At the GFN1-xTB (tight binding) level, InGaN2 in P3m1 (+1.2% shear strain between [0001] and [1-100]) shows a strain energy E$_{s}$ of 0.213 meV per atom and a stress in shear of 0.379 GPa.
At the rSCAN level, Sr$_{2}$AlNbO$_{6}$ in #123 (-2% (100) biaxial strain) (remark: doubtful) shows an electron effective mass of 0.42 m_e.
According to r²SCAN+D4, rock salt CaTe (at 0.5 gigapascals) has a mean atomic volume of 31.7 A^3/atom. In experiments on CaTe (Fm-3m) at ambient pressure, the volume is 31.93 Å³/atom (diffraction).
At the AM05 level, delta-TaN shows an electronic density of states near the Fermi level (within about 0.2 eV) of 0.407 states/eV per atom.
At the PBE0@PBE level, Mg$_{2}$CdPAs in #156 (+1.2% (0001) biaxial strain) shows a calculated minimum direct band gap of 1.616 eV.
According to DFT (PBE), Cd5ZnS3Se3 in P3m1 (+1% biaxial strain in the (0001) plane) has a calculated minimum direct band gap of 0.709 eV.
At the revTPSS level, Al$_{2}$AsN in #8 (remark: doubtful: it includes the strain energy of another functional's geometry) shows a ΔE$_{f}$ of -0.76 eV atom⁻¹.
At the DFT (PBE) level, LaBiAl$_{2}$O$_{6}$ in #132 shows a mean atomic volume of 11.1 A^3/atom.